Computed values

compound & space group & method & atomic volume [Å^3/atom] & measured \\
\hline
AlF6MgNa & Imma, #74 & DFT-r2SCAN & 13.6 & - \\
Li2HgB2 & R-3m & DFT-r2SCAN & 12.9 & - \\
K4MgZnO4 & Pbam & DFT-r2SCAN & 16.7 & - \\
GaPd2Y & Pnma, #62 & DFT-r2SCAN & 18.2 & - \\
As2CaCu2Mg & P-3m1, #164 & DFT-r2SCAN & 18.1 & - \\
BrIN & C2/m, #12 & r²SCAN+rVV10 & 33.0 & - \\
CuTiZr & I4mm, #107 & r²SCAN+rVV10 & 17.0 & - \\
CaPt3Al2 & P6/mmm & DFT-PBE & 18.0 & - \\
Sc2Ir5P2 & P4/mmm & DFT-r2SCAN & 15.0 & - \\
BrCuSeZn & Pmmn, #59 & HSE06+D3 & 21.9 & - \\
double perovskite La2O6TiZn & - & DFT-r2SCAN & 12.4 & volume 12.33 Å³/atom (diffraction) \\
CuNa5O2Te & P4/mmm, #123 & DFT-r2SCAN & 20.4 & - \\